Computed values

Calculations on Mg2Al2SbN5 (P21, no. 4) with HSE06 yield a calculated least direct gap of 3.57 eV.
Calculations on β-niobium oxynitride with r²SCAN yield a calculated least direct gap of 2.12 eV. Experiment gives NbON (P21/c) a band gap of 2.1 eV (film).
Calculations on InNb(PO4)2 (C2/m, no. 12) with HSE06 yield a calculated least direct gap of 2.78 eV.
Calculations on Ca2Be3O5 (P-421m, no. 113) with r²SCAN yield a calculated least direct gap of 4.78 eV.